Relaxed structures from a DFT study of Cr on Zr's site in ZrO2 (P42/nmc)

They can include metastable forms and reference structures, such as a clean host or a free molecule. Learned potentials proposed many of the starting structures, and made any amorphous part.

A periodic cell (CrO40Zr19, charge +2), relaxed in r2SCAN with forces of up to 0.15 eV/Å left:
60
Lattice="3.6008 7.2017 -5.2272 3.6008 7.2017 5.2272 7.2017 -3.6008 -5.2272" pbc="T T T"
O 9.999 2.854 -8.06
O 10.024 6.065 -8.015
O 8.059 4.426 -7.633
Zr 6.307 4.454 -6.6
Zr 9.876 4.484 -6.428
O 6.276 6.22 -5.573
O 9.877 2.616 -5.433
O 6.331 2.782 -5.434
O 9.825 6.369 -5.424
O 13.431 9.946 -5.44
O 8.002 0.905 -5.031
O 8.205 4.492 -5.03
O 11.859 8.006 -5.012
O 7.966 8.14 -4.839
Zr 8.154 -0.875 -3.969
Zr 4.491 6.16 -4.005
Zr 8.055 6.272 -3.97
Zr 8.115 10.042 -4.005
Zr 4.528 2.649 -3.878
Zr 8.104 2.698 -3.923
Zr 11.705 9.9 -3.923
Zr 11.564 6.31 -3.841
O 2.663 2.562 -3.004
O 6.271 5.981 -2.998
O 6.335 10.221 -3.001
O 9.898 2.596 -2.816
O 6.308 2.801 -2.816
O 9.785 6.531 -2.787
O 9.81 9.746 -2.833
O 8.021 0.926 -2.413
O 4.435 4.422 -2.423
O 8.186 4.473 -2.413
O 11.75 8.175 -2.406
O 8.173 11.78 -2.421
O 4.582 0.869 -2.269
O 4.892 8.123 -2.19
O 7.723 8.08 -2.186
Zr 2.699 4.546 -1.373
Zr 6.319 4.472 -1.414
Zr 6.288 11.728 -1.415
Zr 2.702 0.898 -1.309
Cr 6.306 8.101 -1.307
Zr 6.351 0.902 -1.246
Zr 9.858 4.495 -1.247
Zr 9.929 8.116 -1.202
O 6.285 6.688 -0.426
O 6.328 9.518 -0.429
O 2.733 2.778 -0.348
O 6.378 2.653 -0.213
O 9.983 6.23 -0.196
O 4.738 4.618 0.17
O 7.949 4.594 0.214
O 7.87 11.583 0.171
O 1.038 0.86 0.386
O 4.18 8.132 0.381
O 8.43 8.068 0.386
Zr 4.476 6.349 1.35
Zr 8.243 6.288 1.386
O 6.343 6.434 2.224
O 4.424 8.128 2.956

A periodic cell (CrO40Zr19, atomic moments summing to 1.8 μB), relaxed in r2SCAN with forces of up to 0.11 eV/Å left:
60
Lattice="3.6008 7.2017 -5.2272 3.6008 7.2017 5.2272 7.2017 -3.6008 -5.2272" pbc="T T T"
O 9.945 2.81 -8.1
O 8.087 4.453 -7.591
Zr 6.34 4.491 -6.569
Zr 9.965 4.489 -6.501
O 9.891 2.636 -5.484
O 6.321 2.763 -5.485
O 6.293 6.264 -5.542
O 9.883 6.351 -5.494
O 13.46 9.918 -5.478
O 8.016 0.899 -4.982
O 4.343 4.456 -4.975
O 8.195 4.5 -4.98
O 11.814 8.061 -4.969
O 8.04 8.119 -4.903
Zr 8.116 -0.888 -3.941
Zr 4.514 2.693 -3.905
Zr 8.1 2.698 -3.92
Zr 4.508 6.243 -3.935
Zr 8.089 6.284 -3.939
Zr 11.643 6.296 -3.908
Zr 11.704 9.9 -3.92
Zr 8.096 9.957 -3.937
O 6.301 6.03 -2.983
O 6.305 10.171 -2.984
O 6.353 -1.066 -2.869
O 2.679 2.631 -2.942
O 9.906 2.606 -2.865
O 6.3 2.79 -2.863
O 9.854 6.462 -2.871
O 9.861 9.788 -2.873
O 8.037 0.923 -2.356
O 8.172 4.478 -2.357
O 11.721 8.148 -2.366
O 4.543 0.886 -2.305
O 4.445 4.469 -2.348
O 8.161 11.732 -2.349
O 4.739 8.093 -2.244
O 7.865 8.108 -2.238
Zr 2.703 0.9 -1.313
Zr 6.312 0.933 -1.271
Zr 2.665 4.509 -1.343
Zr 6.311 4.55 -1.347
Zr 9.896 4.466 -1.271
Cr 6.299 8.1 -1.289
Zr 9.84 8.112 -1.275
Zr 6.296 11.651 -1.347
O 6.318 6.519 -0.376
O 6.304 9.681 -0.378
O 2.716 2.735 -0.313
O 6.353 2.682 -0.25
O 9.93 6.249 -0.269
O 0.965 0.878 0.32
O 4.663 4.544 0.252
O 7.995 4.538 0.259
O 4.271 8.102 0.348
O 8.351 8.099 0.359
Zr 4.491 6.308 1.32
Zr 8.162 6.303 1.319
O 6.325 6.367 2.286
O 4.462 8.113 2.917

A periodic cell (CrO40Zr19, charge -2, atomic moments summing to 3.5 μB), relaxed in r2SCAN with forces of up to 0.26 eV/Å left:
60
Lattice="3.6008 7.2017 -5.2272 3.6008 7.2017 5.2272 7.2017 -3.6008 -5.2272" pbc="T T T"
O 9.893 2.648 -8.146
O 8.119 4.502 -7.576
Zr 6.322 4.501 -6.551
Zr 9.922 4.535 -6.503
O 6.363 2.721 -5.545
O 9.849 2.677 -5.544
O 6.312 6.285 -5.494
O 9.83 6.366 -5.531
O 13.513 9.87 -5.52
O 11.688 8.099 -4.961
O 8.088 0.883 -4.937
O 4.507 4.474 -4.945
O 8.12 4.513 -4.938
O 8.054 8.129 -4.937
Zr 8.079 -0.923 -3.914
Zr 4.48 2.661 -3.932
Zr 8.102 2.698 -3.935
Zr 4.508 6.278 -3.907
Zr 8.129 6.317 -3.915
Zr 11.745 6.29 -3.933
Zr 8.099 9.921 -3.906
Zr 11.704 9.901 -3.93
O 6.292 -0.867 -2.901
O 6.301 2.647 -2.923
O 9.907 2.751 -2.924
O 6.308 6.233 -2.902
O 9.917 6.265 -2.9
O 6.298 9.951 -2.892
O 9.914 9.952 -2.918
O 2.703 2.708 -2.847
O 4.472 0.907 -2.318
O 8.124 0.906 -2.324
O 4.506 4.499 -2.316
O 8.088 4.493 -2.325
O 4.446 8.093 -2.347
O 8.162 8.106 -2.345
O 11.69 8.099 -2.347
O 8.098 11.698 -2.316
Cr 6.304 8.106 -1.692
Zr 2.704 0.901 -1.255
Zr 6.308 0.954 -1.347
Zr 9.902 4.445 -1.348
Zr 2.684 4.498 -1.323
Zr 6.296 4.621 -1.255
Zr 9.887 8.065 -1.274
Zr 6.312 11.582 -1.25
O 2.697 2.716 -0.26
O 6.295 2.73 -0.293
O 9.978 6.233 -0.302
O 6.314 6.364 -0.216
O 6.296 9.848 -0.2
O 0.95 0.869 0.288
O 4.503 4.526 0.283
O 8.113 4.501 0.265
O 4.241 8.118 0.361
O 8.367 8.086 0.362
Zr 4.524 6.34 1.292
Zr 8.066 6.31 1.292
O 6.302 6.287 2.372
O 4.536 8.092 2.909

A periodic cell (CrO40Zr19, charge -4, atomic moments summing to 1.9 μB), relaxed in r2SCAN with forces of up to 0.15 eV/Å left:
60
Lattice="3.6008 7.2017 -5.2272 3.6008 7.2017 5.2272 7.2017 -3.6008 -5.2272" pbc="T T T"
O 9.931 2.644 -8.17
O 8.176 4.457 -7.549
Zr 10.033 4.498 -6.662
Zr 6.41 4.498 -6.462
O 6.34 2.623 -5.557
O 9.636 2.758 -5.614
O 9.69 6.29 -5.647
O 6.281 6.395 -5.468
O 13.412 9.816 -5.543
O 8.102 8.178 -5.119
O 8.167 0.843 -4.887
O 4.596 4.504 -4.948
O 7.893 4.525 -4.852
O 11.433 8.081 -4.897
Zr 8.144 6.421 -3.998
Zr 8.177 -0.992 -3.936
Zr 4.454 2.687 -3.947
Zr 8.144 2.695 -3.926
Zr 11.827 6.242 -3.891
Zr 4.627 6.307 -3.851
Zr 8.111 9.917 -3.925
Zr 11.734 9.872 -3.932
O 6.35 -0.858 -2.961
O 9.984 2.711 -2.952
O 6.328 10.133 -2.957
O 6.247 2.684 -2.936
O 6.41 6.075 -2.939
O 9.884 6.135 -2.947
O 9.926 9.999 -2.918
O 2.768 2.86 -2.739
O 8.201 8.122 -2.613
O 4.523 0.895 -2.467
O 4.557 8.074 -2.462
O 8.114 1.021 -2.285
O 8.122 4.263 -2.257
O 4.501 4.585 -2.298
O 11.662 8.092 -2.322
O 8.193 11.74 -2.32
Zr 2.773 0.9 -1.399
Zr 6.314 4.535 -1.368
Zr 9.8 8.084 -1.421
Zr 6.387 11.699 -1.41
Zr 6.328 0.944 -1.314
Zr 9.916 4.454 -1.321
Zr 2.663 4.51 -1.232
O 9.866 6.31 -0.361
O 2.634 2.623 -0.26
O 6.244 2.772 -0.295
O 6.339 6.189 -0.182
Cr 6.166 8.116 -0.21
O 6.25 10.059 -0.199
O 8.133 8.117 0.139
O 0.773 0.852 0.231
O 4.227 8.082 0.222
O 4.329 4.539 0.279
O 8.196 4.488 0.312
Zr 8.112 6.322 1.276
Zr 4.696 6.338 1.35
O 6.432 6.171 2.504
O 4.564 8.089 2.879

A periodic cell (CrO40Zr19, charge -3, atomic moments summing to 4.3 μB), relaxed in r2SCAN with forces of up to 0.16 eV/Å left:
60
Lattice="3.6008 7.2017 -5.2272 3.6008 7.2017 5.2272 7.2017 -3.6008 -5.2272" pbc="T T T"
O 9.884 2.549 -8.165
O 8.156 4.477 -7.583
Zr 6.351 4.492 -6.531
Zr 9.956 4.563 -6.519
O 6.392 2.689 -5.558
O 9.855 2.718 -5.56
O 6.342 6.309 -5.526
O 9.822 6.367 -5.53
O 13.514 9.866 -5.522
O 8.074 8.153 -4.963
O 8.146 0.878 -4.917
O 4.584 4.479 -4.946
O 8.086 4.516 -4.94
O 11.619 8.118 -4.944
Zr 8.119 -0.945 -3.911
Zr 4.455 2.69 -3.889
Zr 8.108 2.709 -3.936
Zr 4.495 6.294 -3.919
Zr 11.723 6.319 -3.914
Zr 8.1 6.35 -3.924
Zr 8.081 9.939 -3.915
Zr 11.685 9.924 -3.934
O 6.283 6.112 -2.962
O 6.313 -0.831 -2.895
O 6.302 2.63 -2.934
O 9.922 2.747 -2.94
O 9.908 6.187 -2.9
O 6.315 9.939 -2.856
O 9.897 9.959 -2.916
O 2.672 2.683 -2.811
O 8.15 8.029 -2.405
O 4.426 8.055 -2.432
O 4.484 0.921 -2.325
O 8.143 0.912 -2.302
O 4.478 4.423 -2.3
O 8.086 4.446 -2.313
O 11.648 8.066 -2.336
O 8.116 11.72 -2.309
Zr 9.899 4.452 -1.362
Cr 6.296 8.154 -1.438
Zr 2.714 0.916 -1.276
Zr 6.327 0.975 -1.335
Zr 2.646 4.515 -1.298
Zr 6.279 4.627 -1.287
Zr 9.832 8.061 -1.3
Zr 6.337 11.614 -1.263
O 6.298 2.762 -0.292
O 9.967 6.251 -0.296
O 2.682 2.703 -0.237
O 6.286 6.37 -0.245
O 6.296 9.94 -0.127
O 0.937 0.868 0.25
O 4.454 4.537 0.288
O 8.14 4.522 0.27
O 4.307 8.145 0.329
O 8.299 8.107 0.343
Zr 8.113 6.327 1.292
Zr 4.55 6.358 1.291
O 6.341 6.269 2.343
O 4.542 8.05 2.896

A periodic cell (CrO40Zr19, charge -1, atomic moments summing to 2.7 μB), relaxed in r2SCAN:
60
Lattice="3.6008 7.2017 -5.2272 3.6008 7.2017 5.2272 7.2017 -3.6008 -5.2272" pbc="T T T"
O 9.937 2.761 -8.108
O 8.121 4.479 -7.552
Zr 10.069 4.497 -6.597
Zr 6.353 4.493 -6.506
O 6.254 2.674 -5.505
O 9.958 2.724 -5.504
O 6.302 6.328 -5.54
O 9.964 6.268 -5.512
O 13.501 9.91 -5.491
O 4.497 4.523 -4.964
O 8.148 0.914 -4.941
O 8.062 4.486 -4.94
O 8.124 8.079 -4.942
O 11.705 8.114 -4.933
Zr 8.158 -0.877 -3.915
Zr 4.48 2.744 -3.939
Zr 8.102 2.699 -3.895
Zr 4.524 6.321 -3.925
Zr 8.048 6.275 -3.913
Zr 11.676 6.32 -3.931
Zr 8.08 9.88 -3.925
Zr 11.704 9.9 -3.9
O 6.284 5.969 -3.004
O 6.321 10.229 -3.004
O 6.351 -0.997 -2.902
O 2.675 2.641 -2.925
O 6.282 2.728 -2.905
O 9.924 2.669 -2.905
O 9.857 6.394 -2.902
O 9.87 9.835 -2.882
O 4.543 0.877 -2.343
O 8.058 0.955 -2.316
O 4.42 4.424 -2.334
O 8.15 4.446 -2.317
O 4.727 8.091 -2.285
O 7.88 8.106 -2.285
O 11.687 8.121 -2.327
O 8.187 11.776 -2.335
Zr 2.703 0.9 -1.377
Zr 6.27 4.498 -1.353
Zr 9.739 8.105 -1.37
Zr 6.336 11.703 -1.353
Zr 6.307 0.908 -1.268
Zr 2.652 4.509 -1.28
Zr 9.901 4.491 -1.266
Cr 6.304 8.1 -0.96
O 2.708 2.673 -0.314
O 6.313 2.69 -0.263
O 6.304 6.253 -0.336
O 9.849 6.334 -0.284
O 6.308 9.946 -0.338
O 0.882 0.921 0.286
O 4.511 4.477 0.264
O 8.107 4.485 0.294
O 4.602 8.1 0.277
O 8.006 8.101 0.276
Zr 4.526 6.255 1.29
Zr 8.131 6.278 1.296
O 6.331 6.356 2.303
O 4.463 8.122 2.886

A periodic cell (CrO40Zr19, charge +1, atomic moments summing to 0.9 μB), relaxed in r2SCAN with forces of up to 0.11 eV/Å left:
60
Lattice="3.6008 7.2017 -5.2272 3.6008 7.2017 5.2272 7.2017 -3.6008 -5.2272" pbc="T T T"
O 9.979 2.846 -8.078
O 8.073 4.439 -7.614
Zr 6.323 4.474 -6.584
Zr 9.928 4.495 -6.458
O 6.296 6.245 -5.565
O 9.887 2.63 -5.457
O 6.327 2.779 -5.458
O 9.847 6.373 -5.452
O 13.44 9.938 -5.454
O 8.001 0.907 -5.006
O 4.309 4.422 -5.025
O 8.211 4.501 -5.006
O 11.847 8.03 -4.992
O 7.994 8.139 -4.871
Zr 8.14 -0.879 -3.958
Zr 4.498 6.203 -3.979
Zr 8.071 6.287 -3.957
Zr 8.111 10.012 -3.98
Zr 4.519 2.671 -3.892
Zr 8.105 2.705 -3.921
Zr 11.601 6.311 -3.863
Zr 11.705 9.906 -3.921
O 2.671 2.591 -2.972
O 6.283 5.995 -3.009
O 6.326 10.207 -3.005
O 9.83 9.764 -2.851
O 6.393 -1.101 -2.819
O 9.903 2.599 -2.837
O 6.306 2.808 -2.838
O 9.821 6.505 -2.821
O 8.032 0.926 -2.385
O 4.436 4.447 -2.393
O 8.181 4.482 -2.386
O 11.739 8.173 -2.387
O 8.173 11.765 -2.394
O 4.568 0.886 -2.28
O 4.814 8.122 -2.189
O 7.799 8.08 -2.185
Zr 2.685 4.537 -1.356
Zr 6.313 4.525 -1.387
Zr 6.298 11.687 -1.386
Zr 2.704 0.905 -1.31
Zr 6.338 0.925 -1.259
Zr 9.875 4.484 -1.259
Cr 6.306 8.107 -1.305
Zr 9.884 8.114 -1.23
O 6.281 6.61 -0.432
O 6.34 9.603 -0.429
O 2.718 2.768 -0.334
O 6.373 2.672 -0.229
O 9.963 6.237 -0.226
O 4.704 4.589 0.202
O 7.965 4.578 0.236
O 1.014 0.87 0.354
O 4.208 8.13 0.385
O 8.408 8.082 0.39
Zr 4.486 6.34 1.337
Zr 8.212 6.298 1.364
O 6.338 6.416 2.252
O 4.442 8.117 2.944

A periodic cell (CrO40Zr19, atomic moments summing to 1.8 μB), relaxed in r2SCAN with forces of up to 0.14 eV/Å left:
60
Lattice="3.6008 7.2017 -5.2272 3.6008 7.2017 5.2272 7.2017 -3.6008 -5.2272" pbc="T T T"
O 9.943 2.819 -8.1
O 8.08 4.469 -7.582
Zr 6.326 4.5 -6.566
Zr 9.936 4.509 -6.485
O 9.862 2.637 -5.485
O 6.339 2.774 -5.488
O 6.293 6.26 -5.502
O 9.861 6.373 -5.492
O 13.465 9.907 -5.471
O 8.006 0.9 -4.978
O 4.355 4.451 -4.971
O 8.192 4.517 -4.96
O 11.814 8.057 -4.971
O 8.032 8.134 -4.896
Zr 8.094 -0.89 -3.935
Zr 4.522 2.674 -3.914
Zr 8.102 2.7 -3.926
Zr 4.503 6.244 -3.929
Zr 8.105 6.305 -3.922
Zr 11.659 6.289 -3.909
Zr 11.712 9.899 -3.916
Zr 8.107 9.97 -3.928
O 6.3 10.154 -2.991
O 6.333 -1.036 -2.862
O 9.893 2.643 -2.853
O 2.693 2.664 -2.949
O 6.302 2.803 -2.86
O 6.302 6.213 -2.893
O 9.873 6.474 -2.869
O 9.876 9.813 -2.877
O 8.041 0.924 -2.355
O 4.476 4.523 -2.354
O 8.149 4.527 -2.351
O 11.735 8.168 -2.367
O 4.528 0.901 -2.296
O 8.144 11.73 -2.344
O 4.686 8.145 -2.24
O 7.921 8.155 -2.239
Cr 6.304 8.033 -1.409
Zr 2.703 0.899 -1.284
Zr 6.31 0.944 -1.28
Zr 2.684 4.518 -1.348
Zr 9.892 4.451 -1.271
Zr 6.315 4.566 -1.326
Zr 9.879 8.11 -1.262
Zr 6.286 11.595 -1.325
O 6.303 9.631 -0.409
O 2.717 2.748 -0.321
O 6.348 2.695 -0.252
O 9.953 6.235 -0.272
O 6.323 6.553 -0.349
O 0.972 0.878 0.329
O 7.998 4.546 0.264
O 4.662 4.567 0.256
O 4.194 8.103 0.387
O 8.421 8.093 0.388
Zr 4.474 6.324 1.344
Zr 8.147 6.308 1.333
O 6.314 6.365 2.312
O 4.475 8.124 2.934

A periodic cell (CrO40Zr19, atomic moments summing to 1.8 μB), relaxed in r2SCAN with forces of up to 0.10 eV/Å left:
60
Lattice="3.6008 7.2017 -5.2272 3.6008 7.2017 5.2272 7.2017 -3.6008 -5.2272" pbc="T T T"
O 9.966 2.833 -8.134
O 8.108 4.483 -7.618
Zr 6.347 4.498 -6.61
Zr 9.957 4.519 -6.51
O 9.897 2.637 -5.519
O 6.358 2.775 -5.529
O 6.32 6.248 -5.527
O 9.874 6.384 -5.52
O 13.495 9.913 -5.505
O 8.033 0.903 -5.011
O 4.371 4.449 -5.005
O 8.219 4.515 -4.991
O 11.846 8.054 -5.004
O 8.041 8.137 -4.93
Zr 8.119 -0.891 -3.964
Zr 4.536 2.654 -3.968
Zr 8.119 2.696 -3.963
Zr 4.516 6.242 -3.973
Zr 8.13 6.307 -3.956
Zr 11.742 9.898 -3.955
Zr 8.133 9.972 -3.964
Zr 11.694 6.289 -3.94
O 2.719 2.672 -2.978
O 6.329 10.151 -3.021
O 6.353 -1.011 -2.888
O 9.903 2.682 -2.89
O 6.322 2.806 -2.9
O 6.317 6.304 -2.902
O 9.901 6.471 -2.9
O 9.906 9.832 -2.918
O 8.072 0.927 -2.388
O 4.509 4.548 -2.394
O 8.151 4.561 -2.387
O 11.764 8.177 -2.4
O 8.158 11.742 -2.377
O 4.548 0.911 -2.334
O 4.691 8.19 -2.264
O 7.968 8.172 -2.279
Cr 6.332 7.987 -1.499
Zr 2.716 4.52 -1.384
Zr 6.33 4.558 -1.353
Zr 2.726 0.898 -1.306
Zr 6.332 0.938 -1.329
Zr 9.906 4.449 -1.321
Zr 9.913 8.101 -1.296
Zr 6.313 11.558 -1.343
O 2.745 2.756 -0.355
O 6.34 6.557 -0.391
O 6.349 9.612 -0.442
O 6.372 2.692 -0.294
O 9.99 6.226 -0.306
O 8.015 4.548 0.226
O 4.687 4.572 0.222
O 1.022 0.878 0.303
O 4.204 8.111 0.364
O 8.466 8.079 0.354
Zr 4.484 6.335 1.315
Zr 8.171 6.305 1.305
O 6.336 6.37 2.277
O 4.502 8.127 2.91

A periodic cell (CrO40Zr19, charge -2, atomic moments summing to 3.5 μB), relaxed in r2SCAN with forces of up to 0.22 eV/Å left:
60
Lattice="3.6008 7.2017 -5.2272 3.6008 7.2017 5.2272 7.2017 -3.6008 -5.2272" pbc="T T T"
O 9.88 2.621 -8.126
O 8.115 4.479 -7.563
Zr 9.989 4.507 -6.606
Zr 6.339 4.505 -6.48
O 6.38 2.693 -5.525
O 9.933 2.722 -5.535
O 6.353 6.334 -5.512
O 9.973 6.274 -5.537
O 13.562 9.86 -5.514
O 8.177 0.888 -4.923
O 4.595 4.498 -4.936
O 8.091 4.51 -4.922
O 8.172 8.09 -4.9
O 11.69 8.097 -4.935
Zr 8.1 -0.948 -3.939
Zr 4.472 2.713 -3.905
Zr 8.09 2.688 -3.915
Zr 4.48 6.328 -3.928
Zr 8.028 6.296 -3.876
Zr 11.668 6.291 -3.939
Zr 8.056 9.886 -3.899
Zr 11.662 9.873 -3.903
O 6.248 6.042 -2.954
O 6.277 10.128 -2.968
O 6.311 -0.874 -2.896
O 2.659 2.654 -2.895
O 6.296 2.707 -2.897
O 9.928 2.702 -2.926
O 9.862 6.325 -2.91
O 9.869 9.84 -2.879
O 4.478 8.077 -2.494
O 4.5 0.923 -2.285
O 8.087 0.978 -2.295
O 4.435 4.4 -2.3
O 8.117 4.459 -2.305
O 7.941 8.079 -2.263
O 11.66 8.065 -2.324
O 8.161 11.733 -2.321
Zr 2.67 0.902 -1.355
Zr 6.303 0.917 -1.286
Zr 9.9 4.448 -1.307
Zr 2.631 4.497 -1.289
Zr 6.26 4.518 -1.33
Zr 9.761 8.083 -1.327
Zr 6.326 11.64 -1.329
Cr 6.233 8.089 -1.039
O 2.73 2.663 -0.291
O 6.333 2.717 -0.26
O 9.954 6.265 -0.309
O 6.389 6.229 -0.235
O 6.38 9.938 -0.244
O 0.926 0.882 0.189
O 4.556 8.087 0.215
O 4.493 4.49 0.288
O 8.21 4.458 0.306
O 8.334 8.093 0.385
Zr 4.528 6.288 1.282
Zr 8.106 6.279 1.29
O 6.322 6.335 2.346
O 4.479 8.101 2.827

A periodic cell (CrO40Zr19, atomic moments summing to 1.8 μB), relaxed in r2SCAN:
60
Lattice="3.6008 7.2017 -5.2272 3.6008 7.2017 5.2272 7.2017 -3.6008 -5.2272" pbc="T T T"
O 9.949 2.812 -8.094
O 8.085 4.445 -7.574
Zr 6.336 4.475 -6.535
Zr 9.973 4.481 -6.518
O 6.301 2.732 -5.475
O 9.955 2.662 -5.478
O 6.305 6.269 -5.546
O 9.933 6.305 -5.476
O 13.475 9.911 -5.472
O 8.082 0.911 -4.971
O 4.378 4.463 -4.978
O 8.191 4.484 -4.971
O 11.811 8.057 -4.956
O 8.071 8.091 -4.91
Zr 8.135 -0.874 -3.948
Zr 4.512 2.694 -3.908
Zr 8.103 2.693 -3.897
Zr 4.504 6.247 -3.944
Zr 8.06 6.27 -3.916
Zr 11.647 6.296 -3.898
Zr 8.083 9.917 -3.932
Zr 11.701 9.882 -3.91
O 6.281 5.946 -3.007
O 6.31 10.225 -3.006
O 6.369 -1.09 -2.868
O 2.681 2.587 -2.945
O 9.913 2.59 -2.872
O 6.3 2.788 -2.862
O 9.844 6.457 -2.869
O 9.85 9.767 -2.864
O 11.715 8.128 -2.357
O 4.567 0.871 -2.309
O 8.029 0.92 -2.342
O 4.42 4.436 -2.338
O 8.178 4.46 -2.338
O 8.185 11.755 -2.345
O 4.771 8.084 -2.248
O 7.805 8.087 -2.223
Zr 6.295 4.509 -1.353
Zr 6.312 11.668 -1.357
Zr 2.701 0.887 -1.35
Zr 2.648 4.506 -1.311
Zr 9.754 8.106 -1.308
Zr 6.317 0.904 -1.246
Zr 9.895 4.476 -1.247
Cr 6.216 8.09 -1.137
O 6.334 6.437 -0.372
O 6.345 9.741 -0.375
O 2.721 2.706 -0.321
O 9.922 6.273 -0.257
O 6.363 2.661 -0.239
O 0.95 0.882 0.312
O 4.652 4.509 0.26
O 8.031 4.515 0.279
O 4.476 8.097 0.275
O 8.266 8.087 0.336
Zr 4.505 6.279 1.312
Zr 8.171 6.289 1.323
O 6.334 6.395 2.279
O 4.44 8.108 2.897

A periodic cell (CrO40Zr19, charge -2, atomic moments summing to 3.5 μB), relaxed in r2SCAN with forces of up to 0.26 eV/Å left:
60
Lattice="3.6008 7.2017 -5.2272 3.6008 7.2017 5.2272 7.2017 -3.6008 -5.2272" pbc="T T T"
O 9.905 2.684 -8.11
O 8.134 4.507 -7.552
Zr 10.024 4.508 -6.595
Zr 6.358 4.497 -6.497
O 6.313 2.681 -5.52
O 9.899 2.719 -5.52
O 6.314 6.332 -5.527
O 9.908 6.294 -5.529
O 13.51 9.886 -5.497
O 8.115 8.099 -4.992
O 8.156 0.897 -4.921
O 4.539 4.511 -4.945
O 8.053 4.502 -4.921
O 11.654 8.111 -4.925
Zr 8.142 -0.925 -3.912
Zr 4.484 2.724 -3.929
Zr 8.103 2.698 -3.911
Zr 4.511 6.34 -3.912
Zr 8.062 6.321 -3.909
Zr 11.684 6.294 -3.939
Zr 8.091 9.861 -3.911
Zr 11.703 9.9 -3.913
O 6.284 6.037 -2.979
O 6.318 10.162 -2.979
O 6.329 -0.9 -2.9
O 2.673 2.648 -2.908
O 6.29 2.717 -2.906
O 9.918 2.682 -2.907
O 9.879 6.301 -2.9
O 9.9 9.911 -2.882
O 4.52 0.908 -2.352
O 4.56 8.092 -2.414
O 8.04 8.107 -2.405
O 8.083 0.958 -2.299
O 4.435 4.424 -2.314
O 8.126 4.447 -2.301
O 11.674 8.092 -2.324
O 8.171 11.777 -2.315
Zr 2.702 0.9 -1.363
Zr 9.783 8.093 -1.364
Zr 6.302 0.917 -1.294
Zr 2.647 4.504 -1.271
Zr 6.268 4.517 -1.343
Zr 9.907 4.481 -1.295
Zr 6.34 11.684 -1.342
Cr 6.301 8.1 -0.926
O 2.696 2.668 -0.3
O 6.302 2.714 -0.269
O 6.315 6.242 -0.272
O 9.907 6.304 -0.302
O 6.299 9.958 -0.272
O 0.892 0.899 0.23
O 4.468 4.488 0.283
O 8.156 4.488 0.302
O 4.45 8.095 0.275
O 8.167 8.105 0.282
Zr 4.522 6.275 1.297
Zr 8.125 6.304 1.289
O 6.333 6.35 2.32
O 4.486 8.094 2.871

A periodic cell (CrO40Zr19, charge -3, atomic moments summing to 4.3 μB), relaxed in r2SCAN with forces of up to 0.13 eV/Å left:
60
Lattice="3.6008 7.2017 -5.2272 3.6008 7.2017 5.2272 7.2017 -3.6008 -5.2272" pbc="T T T"
O 9.899 2.622 -8.123
O 8.156 4.511 -7.552
Zr 10.01 4.53 -6.567
Zr 6.367 4.486 -6.499
O 6.352 2.668 -5.539
O 9.862 2.729 -5.538
O 6.338 6.329 -5.51
O 9.858 6.321 -5.536
O 13.522 9.844 -5.499
O 8.108 8.134 -5.003
O 8.169 0.887 -4.907
O 4.601 4.492 -4.945
O 8.042 4.511 -4.908
O 11.594 8.107 -4.919
Zr 8.129 -0.958 -3.937
Zr 4.451 2.687 -3.928
Zr 8.102 2.697 -3.905
Zr 4.507 6.297 -3.916
Zr 11.687 6.288 -3.929
Zr 8.076 6.351 -3.932
Zr 8.095 9.9 -3.916
Zr 11.703 9.898 -3.914
O 6.331 -0.827 -2.9
O 2.662 2.685 -2.865
O 6.278 2.67 -2.916
O 9.929 2.734 -2.917
O 6.292 6.115 -2.946
O 9.877 6.229 -2.9
O 9.905 9.977 -2.896
O 6.31 10.09 -2.948
O 4.493 0.925 -2.353
O 4.502 8.099 -2.449
O 8.1 8.103 -2.444
O 8.118 0.988 -2.281
O 4.451 4.445 -2.316
O 8.09 4.423 -2.284
O 11.65 8.092 -2.323
O 8.154 11.761 -2.316
Zr 2.703 0.898 -1.334
Zr 6.313 0.954 -1.319
Zr 9.895 4.443 -1.32
Zr 2.637 4.513 -1.273
Zr 6.255 4.563 -1.32
Zr 9.797 8.07 -1.339
Zr 6.351 11.635 -1.318
Cr 6.302 8.098 -1.224
O 2.672 2.669 -0.283
O 6.292 2.755 -0.27
O 9.958 6.278 -0.309
O 6.303 6.233 -0.187
O 6.312 9.963 -0.189
O 0.901 0.862 0.22
O 4.406 4.506 0.283
O 8.22 4.49 0.308
O 4.389 8.114 0.287
O 8.225 8.085 0.293
Zr 4.554 6.311 1.299
Zr 8.121 6.307 1.298
O 6.343 6.317 2.363
O 4.514 8.079 2.871
